Calculated properties

Crystal & Symmetry & Case & Functional & Result & experiment \\
\hline
Ba3SrZn2As2Sb2 & No. 6 & - & MACE-MPA-0 (machine-learned potential) & bulk elastic modulus 21 GPa & - \\
B2PSb & R3m & at 4 GPa & r²SCAN & relative volume change -2.899 % & - \\
LaRu2SiAs & No. 107 & under 2 GPa pressure & GGA-PBEsol & V/N 17.4 Å^3/atom & - \\
potassium sodium copper oxide (KNa2CuO2) & No. 139 & - & GGA-PBEsol & heat of formation -1.11 eV/atom & - \\
In2Al3AsBi4 & No. 160 & same cell size and shape as In2Al3AsSb4 & r²SCAN & D(E) averaged from about 0.2 eV below to about 0.2 eV above E_F 0.040 states/eV per atom & - \\
Ga2BP3 & No. 156 & - & PET-OMAD-S (machine-learned potential) & V/N 17.1 Å^3/atom & - \\
Al7PSb6 & No. 119 & - & r²SCAN & wavenumber of the lowest-lying optical phonon at the Brillouin zone centre (negative if imaginary) 44.90 cm⁻¹; mean κ_lat (T = 300 K) 29.77 W/mK; basal-plane (⊥ c) lattice thermal conductivity at room temperature 34.66 W/mK; mean phonon thermal conductivity κ_ph at room temperature, excluding phonon-isotope scattering 30.58 W/mK & - \\
intermetallic RuNiAg2 & No. 225 & - & PET-OMat-S (machine-learned potential) & V/N 15.3 Å^3/atom & - \\
calcium carbodiimide & No. 12 & - & PET-OMAD-S (machine-learned potential) & bulk elastic modulus 71 GPa & - \\
Ba3Hf2O7 & I4/mmm & -0.75% biaxial strain in the (100) plane & GGA-PBEsol & static ε_r 35.8 & - \\
cesium zinc phosphide (CsZn4P3) & No. 123 & -1.2% strain applied along the [001] axis & PBEsol+D3(BJ) & V/N 19.4 Å^3/atom & unstrained CsZn4P3 (P4/mmm): volume = 21.56 Å³/atom (200 K, diffraction) \\
tin lead silicide (Sn2PbSi) & No. 187 & - & HSE12s & calculated E_g 0.00 eV & - \\